PdCu4Sn in F-43m
functional: r2SCAN
formation energy: -0.06 eV/atom

Ga2Al2AsSb3 in Fmm2, Aem2 order
functional: HSE06
formation energy: -0.32 eV/atom

MoSe3SnTe in Pm, No. 6
functional: HSE06
remark: doubtful: it includes the strain energy of another functional's geometry
formation energy: -0.17 eV/atom

Ca-Au-Pb compound CaAu5Pb2 in Immm, No. 71
functional: r2SCAN
formation energy: -0.29 eV/atom

lanthanum iridium cobalt silicide (LaIrCoSi2) in I-4m2, No. 119
functional: SCAN
remark: doubtful: it includes the strain energy of another functional's geometry
formation energy: -0.91 eV/atom

Cs2NbVS4 in P-6m2
functional: r2SCAN
formation energy: -1.16 eV/atom

potassium telluride (KTe3) in C2/m, No. 12
functional: r2SCAN
remark: doubtful: it includes the strain energy of another functional's geometry
formation energy: -0.47 eV/atom

RuS2 in P-3m1
functional: r2SCAN+D3(BJ)
formation energy: -0.34 eV/atom
experiment: RuS2 (Pa-3): formation enthalpy -206 kJ/mol